With EAM (force field), we obtain for a (111) slab of L12 TaCo3 (space group Pm-3m) (4.2 Å film) a surface energy of 2.02 J/m².
With r2SCAN+rVV10, we obtain for a (11-20) slab of ordered W0.5Mo0.5N (space group P-6m2) (5.7 Å film) a density of states within about 0.2 eV of the Fermi level of 0.291 states/eV per atom.
With DFT (LDA), we obtain for neutral aluminum on the lithium site in lithium aluminum hydride (space group I41/a) (60-atom cell, from the pure elements) a defect formation energy of 2.93 eV.
Calculations on a (001) slab of Mo-Fe compound Mo2Fe (space group Fmmm) (19.3 Å film) with SevenNet-0 (machine-learned potential) yield a surface energy of 2.70 J/m².
With PET-OMAD-S (machine-learned potential), we obtain for a (0001) slab of hcp manganese (space group P63/mmc) (4.0 Å film) a surface energy of 3.04 J/m².
Calculations on a neutral missing oxygen atom (next to 1 Au, 1 Cr and 1 V) in gold chromium vanadium oxide AuCrV2O7 (space group C2) (33-atom cell, from the pure elements) with DFT (LDA) (remark: doubtful: it includes the strain energy of another functional's geometry) yield a defect formation energy of 3.66 eV.
In the lab, the (110) surface of GaAs (F-43m) shows an ionisation energy of 5.5 eV (zinc blende, single crystal, (110) face, cleaved in UHV). Calculations on a (110) slab of gallium arsenide (16.1 Å film) with vdW-DF-C09 yield an ionization potential of 4.87 eV.
Calculations on Al4GaAsSb4 (space group Cm) with DFT-PBEsol yield a hole mass (harmonic mean over directions) of 0.148 m_e and an energy of mixing from Ga5AsSb4 and Al5AsSb4 in the Cm structure of 11.14 meV/atom.
With DFT-PBEsol, we obtain for a (100) slab of cobalt nickel boride CoNiB2 (space group C2/m) (10.8 Å film) a mean distance to the nearest neighbour of 1.935 Å, a distance between the film's outermost nuclei of 9.169 Å and a shortest distance between two atoms of 1.800 Å.
With DFT-PBE, we obtain for a (10-10) slab of rubidium hexafluorostannate (space group P-3m1) (5.4 Å film) an electron affinity of 1.94 eV.
With DFT-PBE, we obtain for a (001) slab of orthorhombic cadmium metastannate (11.1 Å film) an ionization potential of 6.61 eV.
In experiments on the (001) surface of TiC (Fm-3m), the work function is 3.8 eV ((001) face, experiment quoted from Oshima et al.). With DFT-PBEsol, we obtain for a (001) slab of rock salt titanium carbide (space group Fm-3m) (12.9 Å film) a work function of 4.61 eV.
Experimentally, GaSe (P63mc) has a band gap of 3.0 eV (film, 2 layers, 77 K, scanning tunnelling spectroscopy). With vdW-DF2, we obtain for a two-dimensional (2D) nanosheet of δ-gallium selenide (2 layers) a computed smallest direct gap of 1.491 eV.
With DFT-r2SCAN, we obtain for Ge2 La1 Nb1 O8 (space group I-4m2) an energy of formation of -2.47 eV per atom.
Calculations on hafnium disilicide (space group Fddd) with rVV10 yield a density of states within about 0.2 eV of the Fermi level of 0.305 states/eV per atom.
Calculations on a (10-10) slab of D019 NbCo3 (9.0 Å film) with DFT (LDA) yield a density of states within about 0.2 eV of the Fermi level of 1.552 states/eV per atom.
Calculations on the (100) surface of RuCoAl (space group I4mm) (5.7 Å film) with DFT-PBEsol yield a computed band gap of 0.00 eV.
With PBEsol+D3(BJ), we obtain for a (100) slab of alpha-cristobalite germanium dioxide (space group P41212) (7.5 Å film) an ionization potential of 7.55 eV.
Calculations on the (11-20) surface of VCoNiSi3 (space group R3m) (7.6 Å film) with DFT-PBEsol yield a work function of 4.71 eV.
With rev-vdW-DF2, we obtain for a two-dimensional (2D) nanosheet of rucklidgeite (PbBi2Te4) (1 layer) an electron affinity of 4.56 eV.
Calculations on antimony substituting for germanium (site 2 of 6) in ordered Sn0.25Si0.25Ge0.5 (space group Pm) (1 in 12) with TPSS (remark: doubtful) yield a density of states within about 0.4 eV of the Fermi level of 0.154 states/eV per atom.
Calculations on ordered W0.5Mo0.5Al5 (space group P312) with DFT-PBEsol yield a density of states within about 0.4 eV of the Fermi level of 0.192 states/eV per atom.
With DFT-PBE, we obtain for a (0001) slab of iridium zinc silicide Ir2ZnSi2 (space group P-3m1) (11.0 Å film) a work function of 5.06 eV.
When Sn (I41/amd) is measured, the volume is 27.05 Å³/atom (diffraction). Calculations on body-centered cubic tin with DFT-PBE yield a volume of 27.4 Å³ per atom.
With mBJ, we obtain for ordered Ba0.5Sr0.5Hf0.5Zr0.5O3 (space group Cm) a computed band gap of 4.85 eV.
With r2SCAN+rVV10, we obtain for a neutral missing barium atom in barium manganese arsenide (space group I4/mmm) (25-atom cell) a density of states within about 0.4 eV of the Fermi level of 0.324 states/eV per atom, a net spin moment of the cell of 0.000 μB and a largest spin moment on one atom of 3.572 μB.
With DFT-PBEsol, we obtain for a neutral Cu vacancy (site 2 of 2) in RhPtCu6 (space group P-6m2) (24-atom cell, from the pure elements) a defect formation energy of 1.43 eV.
Calculations on the strontium vanadium manganese oxide Sr3VMnO8 (space group R3m) with DFT-PBE yield a largest spin moment on one atom of 1.377 μB.
With DFT-PBEsol, we obtain for phosphorus substituting for tellurium (next to 4 Cd) in cadmium mercury telluride Cd2HgTe3 (space group I-4m2) (1 in 15) a lattice constant a of 4.563 Å, a lattice constant c of 19.29 Å, a mean distance from the doped site to its 4 nearest neighbours of 2.493 Å and a change in volume per atom of -2.419 %.
With PET-OMat-S (machine-learned potential), we obtain for ordered NiGe0.5Si0.5 (space group P21/m) a bulk modulus of 146 GPa.
With DFT-PBEsol, we obtain for a neutral palladium self-interstitial in Pd1 Se1 Te1 (space group P3m1) (27-atom cell) a density of states within about 0.4 eV of the Fermi level of 0.465 states/eV per atom.
With DFT (LDA), we obtain for a sheet of Pb3SnI8 (space group P2/m) (1 layer) an ionization potential of 6.23 eV.